First-principles data

- 1T-ZrSe2 (space group P-3m1), on the r2SCAN+rVV10 structure: QSGW with the vertex theoretical smallest direct band-gap energy Eg,dir 2.08 eV [experiment: smallest direct gap = 1.61 eV]
- Tl2TeBr6 (space group P4/mnc), lattice parameters and atomic positions from r2SCAN+rVV10: DD-RSH-CAM with spin-orbit coupling theoretical smallest direct band-gap energy Eg,dir 3.20 eV [experiment: optical gap = 2.06 eV (optical)]
- Hg3Tl2S4 (space group C2/c): AM05 theoretical smallest direct band-gap energy Eg,dir 1.86 eV
- brucite Mg(OH)2 (space group P-3m1): LAK theoretical smallest direct band-gap energy Eg,dir 5.20 eV
- ilmenite nickel titanate: DFT-PBEsol theoretical smallest direct band-gap energy Eg,dir 1.11 eV
- spinel mercury chromium selenide: HSEsol theoretical smallest direct band-gap energy Eg,dir 0.51 eV [experiment: band gap = 0.3 eV (20 K, ARPES)]
- kesterite-type copper zinc germanium sulfide, geometry: r2SCAN: r²SCANh theoretical smallest direct band-gap energy Eg,dir 1.71 eV [experiment: band gap = 2.25 eV (single crystal, spectroscopic ellipsometry at room temperature)]
- Ag2Nb(S2)(P2S6) (space group Pnma), on the r2SCAN structure: HISS theoretical smallest direct band-gap energy Eg,dir 3.12 eV
- SnAg2BaS4 (space group I222): HSE06+D3 theoretical smallest direct band-gap energy Eg,dir 2.03 eV
- rock-salt EuSe (space group Fm-3m): DFT-HSE06 theoretical smallest direct band-gap energy Eg,dir 1.26 eV
- stannite Cu2CdSnSe4 (space group I-42m): DFT-HSE06 theoretical smallest direct band-gap energy Eg,dir 0.69 eV [experiment: band gap = 0.89 eV]
- CuHg(SeO3)2 (space group P21/c), on the r2SCAN structure: LC-ωPBE theoretical smallest direct band-gap energy Eg,dir 9.10 eV
- CaSnSiO5 (space group C2/c): PBE0 theoretical smallest direct band-gap energy Eg,dir 6.21 eV
- CuFeS2 (copper iron sulfide) (space group I-42d): r²SCAN+D3 (remark: D3 may have made this false) theoretical smallest direct band-gap energy Eg,dir 0.70 eV [experiment: CuFeS2 (I-42d): smallest direct gap = 0.76 eV (film, spectroscopic ellipsometry)]
- Cs2MgSn3Se8 (space group P212121): RPBE (remark: it relaxed far from the starting structure) theoretical smallest direct band-gap energy Eg,dir 1.56 eV [experiment: band gap = 1.92 eV (orthorhombic)]
- CsCl-type ammonium chloride (space group P-43m): DFT-r2SCAN theoretical smallest direct band-gap energy Eg,dir 5.74 eV
- KBO2 (space group R-3c): revPBE theoretical smallest direct band-gap energy Eg,dir 4.14 eV
- chalcopyrite copper aluminum disulfide, geometry: r2SCAN: r²SCAN0 theoretical smallest direct band-gap energy Eg,dir 4.07 eV [experiment: band gap = 3.49 eV (chalcopyrite, 300 K, direct, electroreflectance)]
- SrNa2GeS4 (space group R3c), geometry: r2SCAN: HISS theoretical smallest direct band-gap energy Eg,dir 4.37 eV [experiment: band gap = 3.8 eV (powder, optical absorption edge)]
- iridarsenite (IrAs2) (space group P21/c), on the r2SCAN structure: DFT-HSE06 theoretical smallest direct band-gap energy Eg,dir 1.58 eV
- layered perovskite distrontium ruthenate: r²SCANh theoretical smallest direct band-gap energy Eg,dir 1.06 eV
- alpha-zinc molybdate: DFT (LDA) theoretical smallest direct band-gap energy Eg,dir 3.43 eV [experiment: optical gap = 3.96 eV (roughly, as the cut-off of a 2 mm thickness, at an unstated temperature, by optical transmission, on a single crystal)]
- bixbyite-type thulium(III) sulfide: DFT-HSE06 (remark: 4f levels left out) theoretical smallest direct band-gap energy Eg,dir 3.20 eV
- chalcopyrite cadmium germanium phosphide, geometry: r2SCAN: HSE06 with spin-orbit coupling theoretical smallest direct band-gap energy Eg,dir 1.67 eV [experiment: band gap = 1.8 eV]